DFT results

Calculations on Cs$_3$Pb$_4$Pd (Pmmn) with r2SCAN meta-GGA yield a mean atomic volume of 44.9 Å^3/atom.
Calculations on Ac$_2$CoO$_5$Rb (P4/mbm) with r²SCAN+U yield a mean atomic volume of 16.6 Å^3/atom.
Calculations on Fe$_2$Pd$_8$Si (C2/m) with r2SCAN meta-GGA yield a mean atomic volume of 14.4 Å^3/atom.
With r2SCAN meta-GGA, we obtain for Al$_3$BaGa$_4$ (P4/mmm) a mean atomic volume of 21.6 Å^3/atom.
With r²SCAN+U+rVV10, we obtain for Cl$_7$Cs$_3$Ni (P4/mbm) a mean atomic volume of 29.9 Å^3/atom.
Calculations on K$_2$S$_2$Zn (Ibam) with r²SCAN+rVV10 yield a mean atomic volume of 25.6 Å^3/atom.
With r2SCAN meta-GGA, we obtain for SrGa (Cmcm) a mean atomic volume of 31.4 Å^3/atom.
With r²SCAN+rVV10, we obtain for C$_{18}$H$_{30}$Ag$_6$N$_4$O$_{18}$S$_2$ (P-1) a mean atomic volume of 9.5 Å^3/atom.
With r2SCAN meta-GGA, we obtain for RaSn$_2$Sr$_3$ (Pmc2$_1$) a mean atomic volume of 41.1 Å^3/atom.
With r2SCAN meta-GGA, we obtain for HNa$_3$O (P2$_1$/m) a mean atomic volume of 14.2 Å^3/atom.
With r2SCAN meta-GGA, we obtain for Fe$_{13}$Si$_2$ (C2/m) a mean atomic volume of 11.5 Å^3/atom.
Calculations on Ag$_2$Ga$_4$Mg$_3$ (C2/m) with r2SCAN meta-GGA yield a mean atomic volume of 18.5 Å^3/atom.
With r2SCAN meta-GGA, we obtain for InIr$_3$Sc$_4$ (P4/mmm) a mean atomic volume of 17.8 Å^3/atom.
With r²SCAN+rVV10, we obtain for TiICl3 (P21/m) a mean atomic volume of 33.3 Å^3/atom.
With r2SCAN meta-GGA, we obtain for Mg2Pt3Cu (Cmmm) a mean atomic volume of 14.7 Å^3/atom.
With r2SCAN meta-GGA, we obtain for Ir$_4$Sc$_{11}$ (Fm-3m) a mean atomic volume of 19.8 Å^3/atom. As measured, it has a volume of 19.83 Å³/atom (diffraction).